Task: estimate the HSE06+D3 result for tetragonal TlInTe2.
Answer: formation enthalpy -0.44 eV/atom

Measurements on K2B6O10 (phase not stated) find a formation enthalpy of -1107.4 kcal/mol (polycrystal, 298 K, solution calorimetry).
Task: estimate the BLYP result for KB3O5 (space group #14).
Answer: formation enthalpy -2.53 eV/atom

Q: What does SCAN give for PbTaSe2 (space group #187)?
A: The formation enthalpy is -0.69 eV/atom.

Experimentally, CuSO4·5H2O (P-1) has a formation enthalpy of -2279.7 kJ/mol for CuSO4(H2O)5 (chalcanthite, 298 K).
Q: What does r2SCANh give for CuSO4·5H2O (space group #2)?
A: The formation enthalpy is -1.14 eV/atom.

Q: What does r2SCANh give for L12 PdCu3 (space group Pm-3m)?
A: The formation enthalpy is -0.12 eV/atom.

Task: estimate the r2SCAN+rVV10 result for RbCuZrSe3 (space group Cmcm).
Answer: formation enthalpy -1.33 eV/atom

Task: estimate the HSEsol result for LiV3O8 (space group #11).
Answer: formation enthalpy -2.42 eV/atom

When HfAl3 (I4/mmm) is measured, the formation enthalpy is -148 kJ/mol, or -0.384 eV per atom (give or take 0.021, at 300 K, by direct drop calorimetry).
Task: estimate the LDA result for D023 HfAl3 (space group #139).
Answer: formation enthalpy -0.43 eV/atom